Computed values

[HSE] Ag2 Hg2 O12 Te3 [P21/c]: average volume per atom = 14.2 Å³/atom [measured: volume 13.68 Å³/atom (295 K, diffraction)]